DFT results

ε-tellurium tetraiodide
functional: HSE
remark: it relaxed far from the starting structure
volume per atom: 62.7 A^3/atom

defect chalcopyrite HgIn2Te4 (I-4)
functional: revPBE+D3
volume per atom: 34.0 A^3/atom
experiment: volume 33.81 Å³/atom (diffraction)

spinel Sc₂ZnS₄
functional: r2SCAN+D4
volume per atom: 20.4 A^3/atom

hexagonal Mo₅Ge₃ (P6₃/mcm)
functional: SCAN
volume per atom: 15.0 A^3/atom

monoclinic Hg₃Se₂Br₂ (C2/m)
functional: r²SCAN
volume per atom: 30.2 A^3/atom
experiment: volume 28.79 Å³/atom (diffraction)

cubic PbF₂ (lead fluoride) (Fm3̄m)
functional: r²SCAN
volume per atom: 17.3 A^3/atom
experiment: volume 17.46 Å³/atom (diffraction)

Th3P4-type La₃S₄
functional: GGA-PBEsol
volume per atom: 22.8 A^3/atom
experiment: volume 23.76 Å³/atom (diffraction)

chalcopyrite cadmium tin arsenide (I4̄2d)
functional: vdW-DF-cx
volume per atom: 28.1 A^3/atom

lacunar spinel V₄AlS₈ (F4̄3m)
functional: GGA-PBE
volume per atom: 17.5 A^3/atom

KCu3S2 (C2/m)
functional: AM05
volume per atom: 17.4 A^3/atom
experiment: volume 18.23 Å³/atom (diffraction)

rhombohedral boron carbide (R3̄m)
functional: r²SCAN
volume per atom: 7.4 A^3/atom

hexagonal InGaO3 (P63/mmc)
functional: optB86b-vdW
volume per atom: 11.8 A^3/atom
experiment: volume 11.42 Å³/atom (diffraction)

cubic BAs (F-43m)
functional: rVV10
volume per atom: 14.1 A^3/atom
experiment: volume 13.63 Å³/atom (diffraction)

cubic KB₆ (potassium hexaboride) (Pm3̄m)
functional: revPBE+D3
volume per atom: 10.5 A^3/atom

tetragonal ZnNa₂Ge₂Se₆ (I4/mcm)
functional: DFT-LDA
volume per atom: 23.9 A^3/atom
experiment: volume 25.62 Å³/atom (293 K, diffraction)

orthorhombic InBiBa₂S₅ (Cmc2₁)
functional: GGA-PBEsol
volume per atom: 26.5 A^3/atom
experiment: volume 27.36 Å³/atom (293 K, diffraction)